Calculated properties

BaO5Sn2 in P-1, #2, spin polarisation off; DFT (r2SCAN); formation enthalpy -2.20 eV per atom
Al3GeMn in P-1, #2; DFT (r2SCAN); volume 15.2 Å³ per atom
Al4LaSi3 in C2/m, #12; DFT (r2SCAN); energy above the convex hull of competing phases 96 meV/atom; cohesive energy per atom 4.23 eV per atom; D(E_F) 0.41 per eV per atom
breithauptite (nickel antimonide) in P63/mmc, #194, (10-10) face, spin polarisation off; DFT (r2SCAN); E_vac − E_F 4.68 eV
GdO (gadolinium monoxide) in Fm-3m, #225; DFT (r2SCAN); formation enthalpy -2.96 eV per atom
CuGe2N3 in Cmc21, no spin; DFT (r2SCAN); formation enthalpy -0.02 eV per atom
As5Cr3HfTi in R3m, #160; DFT (r2SCAN); calculated E_g 0.00 eV
MgNa4O6W in C2/c, #15; r2SCAN+rVV10; volume 11.1 Å³ per atom
In2S3 in P-3m1, no spin; r2SCAN+rVV10; volume 24.3 Å³ per atom; vs measured: In2S3 (R-3c): volume = 21.83 Å³/atom (diffraction)
Al2Mo4O9 in P-3c1; hybrid DFT (HSE06); volume 10.1 Å³ per atom
BiFe2LaO6 in Pmc21, #26; DFT (r2SCAN); formation enthalpy -2.12 eV per atom
RuTaO5 in P2/m; r2SCAN+rVV10; magnetization M 0.00 μB per atom
ILa4O4Sb in P-1, #2; DD-r2SCANH with spin-orbit coupling; minimum direct energy gap less the fundamental gap with the dielectric-dependent hybrid DD-r²SCANH 0.12 eV
Ge2Se5Si3 in P-1, #2; r2SCAN+rVV10; volume 24.8 Å³ per atom
B10CSi3(111) surface in Cm, #8; DFT (r2SCAN) (remark: may be polar); surface energy σ 2.47 J/m^2
Co2Zr2TaN5 in P1; DFT (r2SCAN); calculated E_g 0.00 eV